DFT results

At the PBE level, AlGaMgSe$_{4}$ (R3m) shows a mean atomic volume of 24.7 Å³/atom.
In the lab, Bi2O3 (P-421c) shows a volume of 16.91 Å³/atom (diffraction). At the r2SCAN+D4 level, bismuth sesquioxide (Fd$\bar{3}$m) shows a mean atomic volume of 17.4 Å³/atom.
According to CHGNet 0.3.0+D3(BJ) (machine-learned potential), Sr2SnZrO6 (P4/mmm) (at 9 GPa) has a mean atomic volume of 13.4 Å³/atom.
At the GFN1-xTB (tight binding) level, ordered AlP$_{0.2}$As$_{0.8}$ (I$\bar{4}$) (biaxially strained by -4.5% in the (001) plane) shows a mean atomic volume of 20.6 Å³/atom.
According to PET-MAD-S 1.6 (machine-learned potential), C$_{6}$Hf$_{3}$NbTi$_{2}$ (C2/m) (biaxially strained by +1% in the (001) plane) has a mean atomic volume of 11.7 Å³/atom.
According to r2SCAN+rVV10, Ga2PSb (P-4m2) has a mean atomic volume of 24.1 Å³/atom.
According to PBEsol, BGaP$_{2}$ (P3m1) (biaxially strained by +1.6% in the (0001) plane) has a mean atomic volume of 16.0 Å³/atom.
According to PBEsol, CrKLaO$_{3}$ (C2) (biaxially strained by +2.4% in the (001) plane) has a mean atomic volume of 15.0 Å³/atom.
At the PET-OMat-S (machine-learned potential) level, orthorhombic HfNbVWO8 (Pmmm, No. 47) shows a mean atomic volume of 12.1 Å³/atom.
At the PBEsol+D3(BJ) level, ordered HgS$_{0.5}$Se$_{0.5}$ (P3m1) (biaxially strained by -1.2% in the (0001) plane) shows a mean atomic volume of 26.4 Å³/atom.
In the lab, MgTe (P63mc) shows a volume of 33.00 Å³/atom (diffraction). According to PET-MAD-S 1.6+D3(BJ) (machine-learned potential), rock salt magnesium telluride (relaxed from P3221) has a mean atomic volume of 25.7 Å³/atom.
At the PET-OMAD-S (machine-learned potential) level, SnSi2CGe2 (Imm2) shows a mean atomic volume of 18.9 Å³/atom.
According to PET-OMat-S (machine-learned potential), Ge$_{2}$IrNi$_{2}$PdSi$_{2}$ (Pm) (biaxially strained by -0.75% in the (001) plane) has a mean atomic volume of 14.2 Å³/atom.
At the MACE-MPA-0 (machine-learned potential) level, AsIn$_{2}$N (P3m1) (biaxially strained by +0.5% in the (0001) plane) shows a mean atomic volume of 22.0 Å³/atom.
Experiment gives CuGaSe2 (I-42d) at ambient pressure a volume of 21.76 Å³/atom (293 K, diffraction). According to SevenNet-0 (machine-learned potential), chalcopyrite CGSe (under 4 GPa) has a mean atomic volume of 21.3 Å³/atom.
At the rev-vdW-DF2 level, Hg2BrI (I4mm) shows a mean atomic volume of 33.8 Å³/atom.
According to r2SCAN, InGaPAs (Pmm2) (+1% biaxial strain in the (100) plane) has a mean atomic volume of 24.6 Å³/atom.
Experiment gives MnSn2 (I4/mcm) a volume of 19.94 Å³/atom (157 K, diffraction). At the PET-OMat-S (machine-learned potential) level, manganese distannide (I4/mcm) shows a mean atomic volume of 19.3 Å³/atom.
At the LDA level, ordered Sc$_{0.5}$In$_{0.25}$Ga$_{0.25}$N (P2/m) shows a mean atomic volume of 10.9 Å³/atom.
In experiments on NbO2 (I41/a), the volume is 11.71 Å³/atom (diffraction). According to PBE, rutile niobium(IV) oxide (P4$_{2}$/mnm) has a mean atomic volume of 12.0 Å³/atom.
According to PBEsol, C$_{4}$Ta$_{2}$TiV (Pmmm) (biaxially strained by -0.8% in the (010) plane) has a mean atomic volume of 10.1 Å³/atom.
According to PBEsol, Bi$_{2}$K$_{3}$ (C2/c) has a mean atomic volume of 40.3 Å³/atom.
As measured, CuScO2 (P63/mmc) at ambient pressure has a volume of 12.78 Å³/atom (11 K, diffraction). At the PBEsol level, CuScO2 (P-6m2) (at 2.5 GPa) shows a mean atomic volume of 11.8 Å³/atom.
In experiments on Na2CO3 (C2/m), the volume is 11.39 Å³/atom (110 K, diffraction). At the PBE+D3 level, monoclinic disodium carbonate shows a mean atomic volume of 11.5 Å³/atom.
At the r2SCAN level, orthorhombic zinc silicon nitride (under 20 GPa) shows a mean atomic volume of 9.5 Å³/atom.
Experimentally, Sn (I41/amd) has a volume of 27.05 Å³/atom (diffraction). According to PBEsol, Sn (Pm-3m) has a mean atomic volume of 28.0 Å³/atom.
Experimentally, unstrained NaOH (P21/m) has a volume of 10.98 Å³/atom (diffraction). According to PBE, monoclinic caustic soda (+0.8% axial strain in the [001] direction) has a mean atomic volume of 11.3 Å³/atom.
According to GFN1-xTB (tight binding), AlB$_{3}$P$_{4}$ (Pmm2) has a mean atomic volume of 18.5 Å³/atom.
At the PBEsol level, InLiO (P4/mmm) shows a mean atomic volume of 13.2 Å³/atom.
At the r2SCAN level, CaCuP (P6$_{3}$/mmc) (-3% axial strain in the [0001] direction) shows a mean atomic volume of 18.0 Å³/atom.
At the LDA level, C$_{4}$Si$_{2}$TaTi$_{5}$ (P$\bar{3}$m1) shows a mean atomic volume of 11.7 Å³/atom.
According to r2SCAN+rVV10, AsGaInN (R3m) (under 3 GPa) has a mean atomic volume of 17.2 Å³/atom.